DFT results

Calculations on NaPtPO₄ (space group I4/mcm) with EV93 yield a mean electronic relative permittivity of 3.164, a long-wavelength refractive index (mean over directions) of 1.779 and a birefringence (extraordinary less ordinary index) of 0.561.
Calculations on MgYCu₂ (space group P6₃/mmc) with SG4 yield a volume of 18.2 Å³/atom.
Calculations on Al₃BN₂P₂ (space group P-4m2) with DFT-PBEsol (remark: without LO-TO splitting) yield a highest zone-center phonon of 716 cm-1.
Calculations on CuSiSbS (space group R3m) with PET-OMAD-S (machine-learned potential) (remark: without LO-TO splitting) yield a highest zone-center phonon of 528 cm-1.
Calculations on Ag₂HgSiTeSe₃ (space group Pmn2₁) with DFT (LDA) yield a volume of 25.7 Å³/atom.
In experiments on unstrained GaN (wurtzite, P63mc), the band gap is 3.4 eV (at Γ). Calculations on wurtzite gallium nitride (+2.4% strain along [11-20], no Poisson relaxation) with DFT-HSE06 yield a calculated smallest direct gap of 3.033 eV, an energy relative to the unstrained cell of 7.415 meV/atom and a uniaxial stress, positive in tension of 8.395 GPa.
With DFT-r2SCAN, we obtain for SnGe (space group R-3m) (+2% biaxial strain in the (0001) plane) a lattice constant a of 4.421 Å, a lattice constant c of 21.27 Å, a density of 5.294 g/cm³, a mean distance to the nearest neighbour of 2.650 Å, a shortest distance from Sn to its first shell of neighbours of 2.654 Å and a longest distance from Sn to its first shell of neighbours of 2.775 Å.
Calculations on Sn4SSe3 (space group R-3m) (-3.6% uniaxial strain along [1-100], other dimensions held) with DFT-PBEsol yield an energy relative to the unstrained cell of 10.63 meV/atom and a uniaxial stress, positive in tension of -3.841 GPa.
With r2SCAN+SOC, we obtain for TiPt3 (space group I4/mmm) a density of states within about 0.2 eV of the Fermi level of 0.551 states/eV per atom.
Calculations on HgPbO3 (space group R3c) with MACE-MPA-0 (machine-learned potential) yield a shear modulus (Hill average) of 39.82 GPa, a Young's modulus (Hill average) of 106.3 GPa, an elastic constant C11 of 183.5 GPa, an elastic constant C12 of 103.6 GPa, an elastic constant C13 of 73.22 GPa and an elastic constant C33 of 128.6 GPa.
Calculations on ordered HgS₀.₅Se₀.₅ (space group R3m) with DFT-PBEsol yield a lowest optical phonon at the zone centre (negative if imaginary) of 21.96 cm⁻¹, a mean lattice thermal conductivity at 300 K of 1.032 W/(m K), a lattice thermal conductivity across the c axis at 300 K of 1.018 W/(m K) and a mean lattice thermal conductivity at 300 K with a single isotope of each element of 1.035 W/(m K).
With PET-OMat-S (machine-learned potential), we obtain for ScTiNi₄ (space group F-43m) a bulk modulus of 160 GPa.
With HISS, we obtain for AlYZn₄ (space group P6/mmm) a density of states within about 0.2 eV of the Fermi level of 0.237 states/eV per atom.
With DFT-r2SCAN, we obtain for Y₂ZrN₃ (space group P-3m1) (external pressure of 8 GPa) a lowest optical phonon at the zone centre (negative if imaginary) of 142.1 cm⁻¹.
In the lab, Fe2B (tetragonal CuAl2-type, I4/mcm) at ambient pressure shows an ordered moment of 1.9 μB (for Fe). With DFT-PBEsol, we obtain for tetragonal Fe2B (space group I4/mcm) (at 8 GPa) a density of states within about 0.2 eV of the Fermi level of 0.877 states/eV per atom, a spin polarisation near the Fermi level of -0.91 % and a largest spin moment on one atom of 1.546 μB.
Calculations on LaPtAlSi₂ (space group I4mm) with SCAN+rVV10 yield a volume of 18.6 Å³/atom.
Calculations on Li₃ErBi₂ (space group P-3m1) with PET-OMat-S (machine-learned potential) yield a formation energy of -0.63 eV/atom.
Calculations on RbMgRhH6 (space group F-43m) with mBEEF yield a volume of 11.8 Å³/atom.
Calculations on SrCaAuAl (space group Amm2) with DFT-PBEsol yield a resistivity at 300 K of 34.0 μΩ cm.
Calculations on BaSr₅Zr₆O₁₈ (space group P-6m2) with DFT-HSE06 yield a density of 5.260 g/cm³, a mean distance to the nearest neighbour of 2.180 Å, a lattice constant a of 5.911 Å, a lattice constant c of 14.72 Å, a mean distance from Ba to its 9 nearest neighbours of 2.951 Å and a mean distance from Sr to its 9 nearest neighbours of 2.877 Å.
Calculations on BeHgZnS3 (space group Imm2) with DFT-r2SCAN yield a volume of 19.6 Å³/atom.
With DFT (LDA), we obtain for ordered BaHf₀.₅Ti₀.₅RhAs₂ (space group C222) a formation energy of -1.02 eV/atom.
With PBEsol+SOC, we obtain for Sc3N2 (space group R-3m) a density of states within about 0.2 eV of the Fermi level of 0.601 states/eV per atom.
Calculations on Ba2CaZn3O3S3 (space group R3) with DFT-r2SCAN yield a static dielectric constant of 11.7.
When unstrained GeSe2O6 (P21/c) is measured, the band gap is 5.27 eV (powder, optical diffuse reflectance). Calculations on GeSe2O6 (space group P21/c) (+1% biaxial strain in the (100) plane, other dimensions held) with PBEsol0 yield a calculated smallest direct gap of 6.438 eV.
Experimentally, Zn2SiO4 (willemite, R-3) has a density of 4 g/cm³ (specific gravity). With DFT-r2SCAN, we obtain for zinc silicate (space group I-42m) a lattice constant a of 4.727 Å, a lattice constant c of 7.693 Å, a density of 4.306 g/cm³ and a mean distance to the nearest neighbour of 1.728 Å.
With WC, we obtain for LaRh3B (space group Pm-3m) a density of states within about 0.2 eV of the Fermi level of 0.730 states/eV per atom.
Calculations on Pd2Si (space group Fm-3m) with MACE-MPA-0 (machine-learned potential) yield a shear modulus (Hill average) of 44.52 GPa, a Young's modulus (Hill average) of 120.5 GPa, an elastic constant C11 of 203.8 GPa, an elastic constant C12 of 104.1 GPa, an elastic constant C44 of 41.29 GPa and a Poisson's ratio (Hill average) of 0.354.
Calculations on RbH₂I (space group Pmmn) with r2SCAN+D3(BJ) yield a formation energy of -0.94 eV/atom.
As measured, Y2O3 (Ia-3) has a highest zone-centre phonon of 592 cm⁻¹ (powder, Raman). With DFT-r2SCAN, we obtain for yttrium oxide (space group Pbcn) (remark: without LO-TO splitting) a highest zone-center phonon of 574 cm-1.
Calculations on Li₃Nb₃Fe₂OsSn₃ (space group Imm2) with LAK yield an energy of mixing from LiNbFeSn and LiNbOsSn in the F-43m structure of 5.881 meV/atom.
With M08-SO, we obtain for CaAg₂S₂ (space group P-3m1) a calculated band gap of 3.84 eV.